DFT results

| Crystal | Space group | Case | experimental value | Method | Remark | Volume [Å³ per atom] |
|---|---|---|---|---|---|---|
| Sn3Se4Te2 | No. 164 | ε_[11-20] = +1.6%, uniaxial | - | rVV10 | doubtful: it relaxed to a cell whose proportions differ from the given one's by over 8% | 29 |
| PbGe2Si5 | No. 25 | - | - | MACE-MPA-0 (machine-learned potential) | - | 23 |
| TaHf2AlB8 | No. 191 | - | - | PBEsol | - | 9 |
| LaNi2P2 | No. 139 | - | volume 15.47 Å³/atom (diffraction) | LDA | - | 15 |
| hexagonal WO3 | P6/mmm | - | volume 14.99 Å³/atom (diffraction) | LDA | - | 15 |
| Zr6Ga2P | No. 189 | - | - | r²SCAN | - | 20 |
| InGaBi2 | No. 156 | - | - | LDA | - | 34 |
| Ta2CoAl3 | No. 166 | - | - | r²SCAN | - | 15 |
| PbGe8Si3 | No. 156 | pressurized to 4 GPa | - | GFN1-xTB (tight binding) | - | 24 |
| calcite (calcium carbonate) | - | - | volume 12.27 Å³/atom (diffraction) | SevenNet-0+D3(BJ) (machine-learned potential) | - | 12 |
| MgSc2SnO6 | No. 146 | - | - | r²SCAN | - | 11 |
| HfIr2Ga | No. 139 | - | - | LDA | - | 15 |
| Y2CO | No. 166 | - | - | SevenNet-0 (machine-learned potential) | - | 16 |
| LaHf2Al4 | No. 139 | - | - | HSE06 | - | 21 |
| CuNbO3 | C2/m | -1% biaxial strain in the (001) plane | unstrained CuNbO3 (C2/m): volume 13.54 Å³/atom (diffraction) | r²SCANh | - | 13 |
| SnSi3 | No. 115 | pressurized to 0.5 GPa | - | r²SCAN | - | 23 |